DFT results

According to DFT-r2SCAN, Al<sub>3</sub>GaAs<sub>2</sub>PSb in Pm, #6 has a computed energy band gap of 0.60 eV.
At the r2SCAN+D3(BJ)-ATM level, Cs2Rb2OIBr in I4mm (remark: doubtful) shows an orientationally averaged effective hole mass (harmonic average) of 1.458 mₑ.
At the AM05 level, VSSe in P3m1, #156 (in the unit cell of HfSSe) shows a magnetic moment per atom of 0.33 μ_B/atom.
According to DFT-r2SCAN, TiKF<sub>5</sub> in Immm, #71 (remark: doubtful: two programs disagree under PBEsol) has a total (electronic + ionic) dielectric constant of 14.7.
At the DFT-PBEsol level, AlTa in Immm, #71 shows a density of states within about 0.2 eV of the Fermi energy of 0.684 states/eV per atom, an avg. Fermi velocity v<sub>F</sub> of 4.697 10⁵ m/s, a ħω_p (directional average) of 5.131 eV and a direction-averaged ρλ of 10.35 10⁻¹⁶ Ω m².
According to WC, Ba2MgAu in P4/mmm has a density of states within about 0.2 eV of the Fermi energy of 1.004 states/eV per atom and an avg. Fermi velocity v<sub>F</sub> of 4.017 10⁵ m/s.
According to DFT-PBEsol, Au<sub>2</sub>SrO<sub>2</sub> in I4<sub>1</sub>/amd, #141 has an average volume per atom of 17.1 Å³ per atom.
According to DFT-r2SCAN, NbW<sub>2</sub>CN<sub>2</sub> in Imm2, #44 has an electron-phonon resistivity at 300 K of 26.9 uOhm cm.
According to DFT-HSE06, Pb<sub>3</sub>SrS<sub>4</sub> in R-3m, #166 (uniaxially strained by -0.5% along [1-100]) has a computed energy band gap of 1.46 eV.
According to DFT-PBEsol, TaVP<sub>2</sub> in Pmc2<sub>1</sub>, #26 has a θ<sub>D</sub> from the mean sound velocity of 511.8 K.
At the r2SCAN+SOC level, Ga<sub>7</sub>NAs<sub>6</sub> in I-4m2, #119 shows a computed minimum direct band gap of 0.439 eV.
At the DFT-PBEsol level, In2Ga2BN5 in I-4m2 shows an electron effective mass m* of 0.12 mₑ.
According to DFT-PBEsol, SnCuPTe in R3m, #160 has a formation energy per atom of -0.06 eV atom⁻¹.
At the DFT-PBEsol level, Ga2Al5P4As3 in R3m shows an orientationally averaged effective hole mass (harmonic average) of 0.267 mₑ, a polycrystalline shear modulus in the Voigt-Reuss-Hill approximation of 44.30 GPa, a Young's modulus (Voigt–Reuss–Hill average) of 112.1 GPa, a C<sub>11</sub> of 147.2 GPa and a C<sub>12</sub> of 50.22 GPa.
At the PET-MAD-S 1.6+D3(BJ) (machine-learned potential) level, corundum-type In<sub>2</sub>S<sub>3</sub> shows an average volume per atom of 21.9 Å³ per atom. Experiment gives In2S3 (R-3c) a volume of 21.83 Å³/atom (diffraction).
At the DFT-PBEsol level, In<sub>2</sub>ZnMgF<sub>6</sub> in Fm-3m, #225 shows an orientationally averaged effective hole mass (harmonic average) of 1.435 mₑ, a polycrystalline shear modulus in the Voigt-Reuss-Hill approximation of 31.13 GPa, a Young's modulus (Voigt–Reuss–Hill average) of 82.57 GPa, a C<sub>11</sub> of 117.2 GPa and a C<sub>12</sub> of 60.05 GPa.
According to DFT (LDA), Bi<sub>2</sub>CaS<sub>4</sub> in R-3m, #166 has a C<sub>13</sub> of 30.03 GPa, a C<sub>33</sub> of 57.90 GPa, a C<sub>44</sub> of 34.26 GPa and a Voigt-Reuss-Hill Poisson ratio ν<sub>VRH</sub> of 0.241.
According to PET-MAD-S 1.6 (machine-learned potential), Au<sub>4</sub>SnSiBi<sub>4</sub> in Pm, #6 has an average volume per atom of 25.8 Å³ per atom.
According to HSE06+D3(BJ), SnZrHfSe<sub>6</sub> in P312, #149 (-1.5% (0001) biaxial strain) has an average volume per atom of 23.8 Å³ per atom.
According to DFT-PBEsol, Ag<sub>2</sub>SrSe<sub>2</sub> in P-3m1, #164 has an orientationally averaged effective hole mass (harmonic average) of 0.167 mₑ, a polycrystalline shear modulus in the Voigt-Reuss-Hill approximation of 17.25 GPa, a Young's modulus (Voigt–Reuss–Hill average) of 47.01 GPa, a C<sub>11</sub> of 91.88 GPa and a C<sub>12</sub> of 42.85 GPa.
According to r2SCAN+rVV10, MoZrSe<sub>3</sub>Te in P3m1, #156 (+1% (0001) biaxial strain) has an a of 3.552 angstrom, a lattice parameter c of 13.38 angstrom, a ρ of 6.268 g/cm^3, an average nearest-neighbor distance of 2.655 angstrom, a minimum first-shell coordination distance d<sub>min</sub> of Te of 2.896 angstrom and a distance from tellurium to the furthest atom in its first coordination sphere of 2.896 angstrom.
At the DFT-r2SCAN level, Pb4SiGe3 in P3m1 shows a density of states within about 0.2 eV of the Fermi energy of 0.139 states/eV per atom.
At the PET-OMat-S (machine-learned potential) level, Ca6AgAuAl4 in I4/mmm shows a formation energy per atom of -0.31 eV atom⁻¹.
At the DFT-r2SCAN level, Ca<sub>4</sub>LiB<sub>3</sub>N<sub>6</sub> in Im-3m, #229 shows a Tr(κ<sub>L</sub>)/3 at 300 K of 4.946 W/m-K and a directionally averaged lattice thermal conductivity at 300 K without isotope scattering of 5.005 W/m-K.